compound; space group; case; functional; result; lab value
HeCoF3; I4/mcm; -; HSE06 hybrid DFT; "largest atomic moment 3.17 μB; magnetisation 0.00 T; lead of parallel spins over the best other order -175 meV per magnetic atom"; -
scandium orthoaluminate perovskite; -; -; DFT (PBE); energy of formation -3.23 eV/atom; -
BeAlVO4; C2/m; -; DFT (PBE); volume 8.9 Å³/atom; -
OsInGa2; Pmn21; -; HSE06 hybrid DFT; computed least direct gap 1.39 eV; -
Ca₁₂Pt₇; Im3̄; -; r2SCAN meta-GGA; "density 5.99 g/cm³; energy above competing phases 166 meV/atom; cohesive energy 4.11 eV/atom; states at Fermi level 0.30 per eV per atom"; -
Ba₃Hf₂O₇; I4/mmm; -; HSE06 hybrid DFT; net moment 0.00 μB/atom; -
Sr₂HgSn; Fm3̄m; -; DFT (PBE); net moment 0.00 μB/atom; -
MnPdSb; P4/nmm; -; r2SCAN meta-GGA; "density 8.31 g/cm³; energy above competing phases 80 meV/atom; cohesive energy 3.69 eV/atom; states at Fermi level 0.32 per eV per atom"; -
Ba3Au2O6; C2/m; no spin; r2SCAN+rVV10; volume 17.5 Å³/atom; -
Ag₂Fe₃O₂F₇; Ima2; -; r2SCAN+U; energy of formation -1.98 eV/atom; -
GeNCl; Pca2₁; -; r2SCAN+D4; volume 19.7 Å³/atom; -
Bi₂CoFeO₆; I4mm; -; PBE+U; net moment 0.00 μB/atom; -
K₂Cr₄O₁₃ (potassium tetrachromate); C2; gap: HSE06, wavelength: 589, thickness: 500; r2SCAN with independent particles and HSE06's gap, at 589 nm; "refractive index at 589 nm, if that lies below the direct gap 1.99; birefringence at 589 nm, if that lies below the direct gap 0.095"; -
BaInGeH; P3m1; -; r2SCAN meta-GGA; bulk modulus 43 GPa; -
Al₂TeO₆; P4₂/mnm; -; DFT (PBE); net moment 0.00 μB/atom; -
MnThI₆; R3̄; -; r2SCAN+U+rVV10; "largest atomic moment 4.63 μB; magnetisation 0.00 T; lead of parallel spins over the best other order -1 meV per magnetic atom"; -
(As4S4)(NH3)2; C2; -; r2SCAN+rVV10; energy of formation -0.24 eV/atom; -
FeSeS; P2₁3; -; r2SCAN meta-GGA; "density 6.35 g/cm³; cohesive energy 3.75 eV/atom"; -
LiCdCl3; R-3m; -; HSE06+D3; energy of formation -1.45 eV/atom; -
Mn₂TaVO₆; R3; -; r2SCAN meta-GGA; energy of formation -2.52 eV/atom; -
CsGaSn₂S₆; P1; -; r2SCAN+rVV10; net moment 0.00 μB/atom; -
Na₂Mn₃Cl₈; R3̄m; -; DFT (PBE); volume 24.7 Å³/atom; volume = 24.19 Å³/atom (diffraction)
PbPoS3; Pnma; -; HSE06 hybrid DFT; computed least direct gap 1.39 eV; -
BeSO4; I-4; -; r2SCAN+rVV10; net moment 0.00 μB/atom; -
Fe₂Co₃NiSi₂; P4̄m2; -; r2SCAN meta-GGA; "largest atomic moment 3.05 μB; magnetisation 1.44 T; size of the spin polarisation at Fermi level 47 %; lead of parallel spins over the best other order 182 meV per magnetic atom"; -
alpha-tellurium(IV) oxide; -; -; r2SCAN+U+rVV10; energy of formation -1.16 eV/atom; formation enthalpy = -322.6 kJ/mol, or -1.115 eV/atom (298 K)
Li₂Fe₄S₇; P1; compare: mixture; RPBE against the same mixture; energy in RPBE above the mixture of its competing phases 44 meV per atom; -
MnFeIr₂; P4/mmm; -; r2SCAN meta-GGA; "density 15.11 g/cm³; energy above competing phases 58 meV/atom; cohesive energy 5.81 eV/atom; states at Fermi level 0.71 per eV per atom"; -
KTlF₄; P3₁21; -; HSE06 hybrid DFT; volume 17.2 Å³/atom; -
NbSiSe₄I₄; P1̄; -; HSE06 hybrid DFT; computed band gap 1.26 eV; -
CeB₄ (cerium tetraboride); P4/mbm; -; r2SCAN meta-GGA; "density 5.80 g/cm³; energy above competing phases -92 meV/atom; cohesive energy 6.41 eV/atom; states at Fermi level 0.56 per eV per atom"; density = 5.74 g/cm³ (tetragonal, pycnometry)
Ba2TiO4; Fddd; -; r2SCAN meta-GGA; "density 4.84 g/cm³; energy above competing phases 29 meV/atom; cohesive energy 6.13 eV/atom"; Ba2TiO4 (P21/c): density = 5.3 g/cm³ (pycnometric)